First-principles data

Crystal, Symmetry, Case, Functional, Remark, Result, experimental value
rhombohedral InGaO3, R3c, -, PBE, -, electron band mass 0.16 m₀, -
orthorhombic Cr2MoO9, Cmmm, -, PBE, -, volume per atom 13.8 Å3/atom, -
rhombohedral CuSbSe2, R3m, -, PBE, -, ΔEf -0.01 eV/atom, "CuSbSe2 (Pnma): formation enthalpy -0.255 eV/atom (298 K, EMF)"
rhombohedral GeSiCSn, R3m, -, rVV10, -, length of lattice vector a 3.136 Å; c-axis length 25.93 Å; ρ 5.220 g/cm^3; mean nearest-neighbour distance 2.173 Å, -
Zn4S3Se, P3m1, -1% biaxial strain in the (0001) plane, PBE, -, orientationally averaged effective hole mass (harmonic average) 0.396 m₀; strain energy Es 2.047 meV per atom; avg. in-plane stress (+ = tension) -1.426 GPa, -
In2GaAl3As6, Cm, +2% biaxial strain in the (010) plane, PBE, -, volume per atom 26.2 Å3/atom, -
tetragonal PbTiO3, P4mm, -, PBEsol, doubtful, c-axis length 4.190 Å; d_min(Ti–first shell) 1.776 Å, "a = 3.905, c = 4.152 Å (tetragonal, 298 K)"
tetragonal SrZrZn4Si4, P4mm, -, SevenNet-l3i5 (machine-learned potential), doubtful: it relaxed to a cell whose proportions differ from the given one's by over 8%; without LO-TO splitting, top zone-centre optical mode 380 cm-1, -
tetragonal ZrSnS4, P-4m2, -, PBE, -, ΔEf -0.77 eV/atom, -
orthorhombic CaMgSi, Pnma, -, PBE, without LO-TO splitting, top zone-centre optical mode 286 cm-1, -
8H-SiC, -, -, PBE, -, volume per atom 10.6 Å3/atom, "volume 10.34 Å³/atom (8-layer polytype, diffraction)"
orthorhombic Cr6BC3, Amm2, -, PBE, -, ΔEf -0.16 eV/atom, -
trigonal Mo4SSeTe6, P3m1, -, PET-OMat-S (machine-learned potential), doubtful: it includes the strain energy of another functional's geometry, ΔEf -0.37 eV/atom, -
SiGe3, Cm, -, HSEsol, -, calculated E_gap 1.02 eV, -
rhombohedral RuMn3Te8, R-3, -, r2SCAN, -, magnetic moment 0.73 μB per atom, -
orthorhombic Pb2ZrTiO6, Imm2, -, r2SCAN, doubtful: the cell's symmetry or starting geometry may have kept it from a lower structure, orientationally averaged effective hole mass (harmonic average) 0.540 m₀, -